| Crystal | Symmetry | Case | Method | Remark | Result | measured |
|---|---|---|---|---|---|---|
| CoAl12 | Im-3 | (001) surface, 7.4 Å film | PBEsol+DMFT | - | long-time d-shell moment in the paramagnet (maximum over sites) 0.108 μ_B; instantaneous d-shell moment (maximum over sites) 1.349 μ_B; ratio of the quasiparticle effective mass to the band mass 1.050 | - |
| intermetallic MgAg8Sn2 | C2/m | (110) slab, d_slab = 7.9 Å | vdW-DF2 | doubtful: it includes the strain energy of another functional's geometry | surface energy σ 0.62 J/m2 | - |
| Ca2ZrO4 (calcium zirconium oxide) | Pbam | (100) slab, d_slab = 8.5 Å | HSE06 | - | computed minimum direct energy gap 3.592 eV | - |
| intermetallic BaAg2GaSn | P4/nmm | (100) slab, d_slab = 7.1 Å | r2SCAN | doubtful | electronic density of states near the Fermi level (within about 0.2 eV) 0.457 states/eV per atom | - |
| GeNi9Sb2 | P4/mmm | - | LDA | doubtful: it includes the strain energy of another functional's geometry | ΔHf -0.23 eV per atom | - |
| intermetallic CuBi | - | substitutional Sb on the Bi site (11-fold site) in a sheet, 1-in-16 replacement | optB88-vdW | doubtful: it includes the strain energy of another functional's geometry | substitution energy E_sub 0.06 eV | - |
| AlGa3Te10 | Cm | - | rev-vdW-DF2 | - | ΔHf -0.24 eV per atom | - |
| hexagonal Br3La | - | substitutional Se on the Br site, 1-in-18 replacement | PBEsol | - | computed width of the largest electronic gap close to EF 2.115 eV; computed energy gap between occupied and unoccupied states 0.399 eV | undoped Br3La (P63/m): band gap 5.9 eV |
| SrRu2O6 (strontium ruthenium oxide) | P-31m | substitutional Y on the Ru site, x_Y = 16.7% | PBEsol+SOC | doubtful: the moment doesn't fit the electron count, so bands are partly filled on this k-mesh | net spin magnetisation per cell 1.228 μ_B; largest atomic spin magnetic moment 1.178 μ_B; largest magnitude of the atomic orbital moment μL 0.062 μ_B | - |
| Al2CNTa4 | P-3m1 | (11-20) slab, d_slab = 7.5 Å | r2SCAN | - | average distance from each atom to its closest neighbor 2.275 Å; separation of the film's two opposite outermost atomic planes 6.170 Å; minimum atomic pair distance r_min 2.016 Å | - |
| intermetallic V2W | P63/mmc | neutral vanadium-site vacancy (site 2 of 2), 36-atom simulation cell, V-rich chemical potentials | r2SCAN | - | E_form 2.65 eV | - |
| intermetallic CaAgCu3Ni | Cm | - | SevenNet-0 (machine-learned potential) | - | Hill shear modulus 34.55 GPa; Hill-averaged Young's modulus 92.73 GPa; formation energy referenced to the F-43m phases of CaAgCu4 and CaAgNi4 1.069 meV/atom; ν (Hill average) 0.342; polycrystalline longitudinal sound velocity 4.436 km s⁻¹; polycrystalline transverse sound velocity 2.174 km s⁻¹ | - |